Simulation summary

Task: estimate the CHGNet 0.3.0 (machine-learned potential) result for YScGa₂O₆ (P3̄m1, No. 164) (+1.5% isotropic strain within the (101̄0) plane).
Answer: energy relative to the unstrained cell 3.797 meV/atom and mean in-plane stress, positive in tension 3.281 GPa

Q: What does DFT-r2SCAN give for 51R-SiC (R3m, No. 160) (+1.5% isotropic strain within the (0001) plane)?
A: The volume is 11 Å³/atom.
Experimentally, unstrained SiC (51-layer polytype, R3m) has a volume of 10.34 Å³/atom (diffraction).

Task: estimate the DFT-HSE06 result for a sheet of Sn2ZrS6.
Answer: theoretical smallest direct gap 1.915 eV

Q: What does DFT-r2SCAN give for Ge₃HfO₈ (C2/m, No. 12)?
A: The mean distance from the Hf site to its 6 nearest neighbours is 2.048 Å.

Q: What does TPSS give for ZrVN₂ (P6̄m2, No. 187)?
A: The theoretical band gap is 0.0 eV.

Task: estimate the DFT-PBE result for YNbO₄ (P4̄m2, No. 115).
Answer: lowest optical phonon at the zone centre (negative if imaginary) -202.2 cm⁻¹

Q: What does DFT-PBE give for K₂HgTiTe₄ (I4̄2m, No. 121) ((001) in-plane biaxial strain of -4.5%, no out-of-plane cell relaxation)?
A: The mean distance to the nearest neighbour is 2.891 Å, the shortest distance from K to its first shell of neighbours is 3.496 Å and the longest distance from K to its first shell of neighbours is 3.671 Å.

Q: What does PET-MAD-S 1.6 (machine-learned potential) give for Ba₂ZrTiO₆ (P4/mmm, No. 123) (+1% isotropic strain within the (100) plane) (remark: without LO-TO splitting)?
A: The top optical phonon is 659 cm-1.

Q: What does PET-OMAD-S (machine-learned potential) give for Hf₃ZrTa₂N₆ (C2, No. 5)?
A: The bulk modulus is 265 GPa.

Q: What does DFT-PBEsol give for Sr2ZnTeO6 (C2/m) (+1.5% biaxial strain in the (001) plane, other dimensions held)?
A: The mean distance to the nearest neighbour is 2.080 Å, the shortest distance from Sr to its first shell of neighbours is 2.520 Å and the longest distance from Sr to its first shell of neighbours is 2.643 Å.

Task: estimate the DFT-PBEsol result for Ga₂Al₂B₃As₇ (I4̄m2, No. 119) (external pressure of 10 GPa).
Answer: volume 17 Å³/atom

Q: What does DFT-PBEsol give for YAlN2 (P4/mmm)?
A: The hole mass (harmonic mean over directions) is 0.221 m_e, the shear modulus (Hill average) is 139.5 GPa, the Young's modulus (Hill average) is 334.9 GPa, the elastic constant C11 is 376.4 GPa and the elastic constant C12 is 76.60 GPa.

Q: What does PBE+D3(BJ) give for Zn₂NCl (P3m1, No. 156)?
A: The volume is 17 Å³/atom.

Q: What does DFT-PBE give for GaAl2SbAs2 (P3m1)?
A: The shear modulus (Hill average) is 33.65 GPa, the Young's modulus (Hill average) is 84.27 GPa, the elastic constant C11 is 105.0 GPa, the elastic constant C12 is 34.80 GPa, the elastic constant C13 is 28.12 GPa and the elastic constant C33 is 117.6 GPa.

Task: estimate the DFT-PBE result for YAl2P (P6222) (on the lattice of LaAl2P).
Answer: theoretical band gap 0.0 eV

Task: estimate the WC result for NaCO₂ (P2₁/c, No. 14).
Answer: theoretical band gap 3.3 eV